Computed values

In2AlN3 (space group P-3m1, no. 164) / PBEsol (remark: without LO-TO splitting) / ω_max(Γ): 605 cm^-1
VNbCN (space group P3m1, no. 156) / PBEsol (remark: without LO-TO splitting) / ω_max(Γ): 739 cm^-1
Hf3WAl2C2 (space group P3m1) / PET-MAD-S 1.6 (machine-learned potential) (remark: without LO-TO splitting) / ω_max(Γ): 618 cm^-1
MgO (space group Fm-3m, no. 225), at a pressure of 12 GPa / PBEsol (remark: without LO-TO splitting) / ω_max(Γ): 454 cm^-1 [experimental value: MgO (rocksalt, Fm-3m) at ambient pressure: highest zone-centre phonon 396 cm⁻¹ (single crystal, 300 K, infrared spectroscopic ellipsometry)]
marcasite-type RuAs2 (space group Pnnm, no. 58), under biaxial strain of -1% in the (001) plane / PBEsol (remark: without LO-TO splitting) / ω_max(Γ): 315 cm^-1
zinc blende BeS / PET-OMAD-S (machine-learned potential) (remark: without LO-TO splitting) / ω_max(Γ): 573 cm^-1
NiAs-type PtSn, at a pressure of 6 GPa / PBEsol (remark: without LO-TO splitting) / ω_max(Γ): 205 cm^-1
CaC2 (space group I4/mmm, no. 139), under biaxial strain of +1.6% in the (100) plane / PET-OMAD-S (machine-learned potential) (remark: without LO-TO splitting) / ω_max(Γ): 1842 cm^-1 [experimental value: unstrained CaC2 (I4/mmm): highest zone-centre phonon 1858 cm⁻¹ (Raman)]